Calculated properties

When Ni₃Cu₂Pt₂Rh in C2/m is calculated with MACE-MPA-0 (machine-learned potential), the E_form is 0.0 eV per atom.
When Sn incorporated on the Zr sublattice (Sn_Zr) in Ag₃Zr₃S₈ in R-3m (1 out of 6) is calculated with r²SCAN, the substitution energy E_sub is 4.1 eV.
We ran SCAN on Pt substituting for Rh (next to 1 P) in Rh2Ni2AsP in P4mm (1 in 8) and found that its N(E) within ~0.4 eV of EF is 0.269 states/eV per atom.
When As incorporated on the Se sublattice (As_Se) (site 4 of 6) in TiHf₃S₂Se₆ in P3m1 (1 out of 18) is calculated with HSE06+D3(BJ), the substitution energy E_sub is 2.4 eV.
When a 2D slab of ReMoS₃Se in Cm (1 monolayer) is calculated with r2SCAN+D3(BJ), the E_form is -0.6 eV per atom.
We ran rev-vdW-DF2 on a neutral K monovacancy (V_K) in TaLi₆KO₆ in R-3m (56-atom supercell) and found that its theoretical largest energy gap near the Fermi level is 4.559 eV and its theoretical highest occupied to lowest unoccupied eigenvalue gap is 0.000 eV.
We ran HISS on a (110) film of PtCuAl (about 8 Å thick, with Co for the outermost Cu) (remark: doubtful) and found that its work function Φ is 4.4 eV.
When orthorhombic MgGeN₂ is calculated with GW (G0W0 from r2SCAN), the theoretical largest energy gap near the Fermi level is 4.392 eV and the theoretical highest occupied to lowest unoccupied eigenvalue gap is 4.392 eV. Experiment gives MgGeN2 (Pna21) a band gap of 4.28 eV (film, optical transmittance).
We ran LDA on the Ga₃InPAs₃(010) surface in P1 (thickness t = 6.0 Å) and found that its CBM depth below vacuum is 5.0 eV.
We ran PBEsol on BiSnAu in F-43m and found that its N(E) within ~0.4 eV of EF is 0.388 states/eV per atom.
We ran rev-vdW-DF2 on Se incorporated on the Te sublattice (Se_Te) (site 1 of 3) in TiHf₂Te₆ in P-3m1 (1 out of 24) (remark: doubtful: it includes the strain energy of another functional's geometry) and found that its substitution energy E_sub is -0.8 eV.
We ran PBEsol on Mo₂Si₃Ge in Amm2 and found that its E_form is -0.5 eV per atom.
We ran HSE06 on the PdPtTe₄(110) surface in C2/m (thickness t = 11.9 Å) (remark: doubtful: it includes the strain energy of another functional's geometry) and found that its γ_surf is 0.6 J m-2.
When AlGa₈Sc₂ in P4/mmm is calculated with PBEsol, the N(E) within ~0.4 eV of EF is 0.364 states/eV per atom.
When La3Pt3P2 in Cmcm is calculated with PBEsol, the cell volume per atom is 22 Å3/atom.
When Ga incorporated on the Pt sublattice (Ga_Pt) in a sheet of PtSe₂ (1 out of 12) is calculated with vdW-DF3-opt1, the work function Φ is 5.8 eV.
When SnCdTlKTe₄ in I222 is calculated with vdW-DF3-opt2 (remark: doubtful: it includes the strain energy of another functional's geometry), the E_form is -0.5 eV per atom.
We ran HSE06 on CoRhZr₄ in I422 and found that its N(E) within ~0.4 eV of EF is 0.797 states/eV per atom.
We ran r²SCAN on S incorporated on the O sublattice (S_O) (site 1 of 2) in Rh₄BaO₈ in R-3m (1 out of 16) and found that its unit cell dimension a is 6.156 angstrom, its lattice constant c is 18.24 angstrom, its average distance from the dopant site to its 3 nearest neighbors is 2.311 angstrom and its volume change per atom is 0.521 %.
We ran r²SCAN on a (110) film of Y2NiZn (about 10 Å thick) and found that its work function Φ is 3.3 eV.
When the (100) surface of W5Mo4 in I4/mmm (14.1 Å film) is calculated with r²SCAN, the N(E) within ~0.2 eV of EF is 0.784 states/eV per atom.
We ran rVV10 on SnKFI₂ in P2₁/m (remark: without LO-TO splitting) and found that its highest phonon wavenumber at q = 0 (without LO–TO splitting) is 369 1/cm.
We ran r2SCAN+SOC on the PdMgSrBa(11-20) surface in R3m (thickness t = 9.1 Å) and found that its theoretical VBM–CBM gap is 0.0 eV.
When the Al₄Rh₃(0001) surface in R-3m (thickness t = 20.2 Å) is calculated with optB86b-vdW, the work function Φ is 4.6 eV.